{"compound": "ordered Ba₀.₅Ca₀.₅HfO₃", "space_group": "Pmm2, #25", "method": "r²SCAN", "bulk modulus B_0 [GPa]": 158}
{"compound": "zirconium orthosilicate (ZrSiO₄)", "space_group": "P4̄2₁m, #113", "method": "MACE-MPA-0 (machine-learned potential)", "bulk modulus B_0 [GPa]": 203, "measured": "ZrSiO4 (phase not stated): bulk modulus 228 GPa"}
{"compound": "ZrPt₂NiGe₄", "space_group": "Pm, #6", "method": "PET-OMat-S (machine-learned potential)", "bulk modulus B_0 [GPa]": 120}
{"compound": "platinum dialuminide (PtAl₂)", "space_group": "I4/mmm, #139", "method": "PET-OMat-S (machine-learned potential)", "bulk modulus B_0 [GPa]": 144}
{"compound": "CdH2O2", "space_group": "P-3m1", "method": "r2SCAN+rVV10", "bulk modulus B_0 [GPa]": 58, "measured": "bulk modulus 37.6 GPa (powder, 300 K, X-ray diffraction in a diamond anvil cell)"}
{"compound": "CrNbN₂", "space_group": "P4/mmm, #123", "method": "MACE-MPA-0 (machine-learned potential)", "bulk modulus B_0 [GPa]": 227}
{"compound": "HfCoSi", "space_group": "F4̄3m, #216", "system": "on the lattice of VCoSi", "method": "GGA-PBEsol", "bulk modulus B_0 [GPa]": 339}
{"compound": "LaAg₂Al₃", "space_group": "P6/mmm, #191", "method": "r²SCAN", "bulk modulus B_0 [GPa]": 91}
{"compound": "Ta₃NiC₄", "space_group": "Immm, #71", "method": "PET-OMat-S (machine-learned potential)", "bulk modulus B_0 [GPa]": 295}
{"compound": "RbAg₃BrICl₂", "space_group": "P4/mmm, #123", "method": "PET-OMat-S (machine-learned potential)", "bulk modulus B_0 [GPa]": 22}
{"compound": "Pb₃STe₂", "space_group": "P3̄m1, #164", "method": "SevenNet-l3i5 (machine-learned potential)", "bulk modulus B_0 [GPa]": 41}
{"compound": "ordered Cd₀.₅Hg₀.₅S₀.₅Se₀.₅", "space_group": "P3m1, #156", "method": "GGA-PBE", "bulk modulus B_0 [GPa]": 47}